Comparing methods with experiment: C12

matlockite-type BaClF (P4/nmm)
- calculated, PBE0: 23.2 GPa
- calculated, DFT (LDA): 33.6 GPa
- calculated, DFT-PBEsol: 26.93 GPa
- lab: 28.2 GPa (sound velocities)

sodium beta-alumina (NaAl11O17)
- calculated, DFT-HSE06: 136 GPa
- calculated, optB88-vdW: 126 GPa
- calculated, PBE0: 136 GPa
- lab: 143 GPa (beta alumina, single crystal, inelastic neutron scattering)
- lab: 136 GPa (beta alumina, single crystal, optical interferometry)

1T-TiSe2
- calculated, DFT-r2SCAN: 24.6 GPa
- calculated, DFT-PBEsol: 25.7 GPa
- calculated, DFT-PBE: 19.3 GPa
- lab: 42 GPa

face-centered cubic Pt
- calculated, DFT (LDA): 272.7 GPa
- calculated, DFT-PBE: 220.7 GPa
- calculated, DFT-r2SCAN: 243.4 GPa
- lab: 251 GPa (cubic, single crystal, 298 K)

cubic SrF2
- calculated, DFT-PBE: 39.1 GPa
- calculated, DFT-r2SCAN: 47.9 GPa
- calculated, DFT-PBEsol: 47.76 GPa
- lab: 45 GPa
- lab: 44.6 GPa (at room temperature, on a single crystal)
- lab: 43.05 GPa (fluorite, single crystal, 300 K, ultrasonic)

CsCl-type CsI (Pm-3m)
- calculated, DFT-PBEsol: 6.76 GPa
- calculated, DFT-PBE: 4.23 GPa
- calculated, DFT (LDA): 10.64 GPa
- lab: 6.7 GPa (single crystal, 298 K, adiabatic)
- lab: 6.61 GPa (CsCl type, single crystal, 298 K)
- lab: 6.6 GPa (cubic, single crystal, 298 K)
- lab: 7.93 GPa (single crystal, 4.2 K)

LiF (Fm-3m)
- calculated, DFT-HSE06: 49.4 GPa
- calculated, DFT-r2SCAN: 46.9 GPa
- calculated, DFT-PBEsol: 45.49 GPa
- lab: 42 GPa (cubic, single crystal, 298 K)
- lab: 47.67 GPa (NaCl type, single crystal, 298 K, adiabatic)

rock-salt PbS
- calculated, DFT-r2SCAN: 17.73 GPa
- calculated, PBE0: 18.7 GPa
- calculated, DFT-PBE: 16.81 GPa
- lab: 29.8 GPa (galena, single crystal, 298 K)
- lab: 28.9 GPa (galena, 298 K)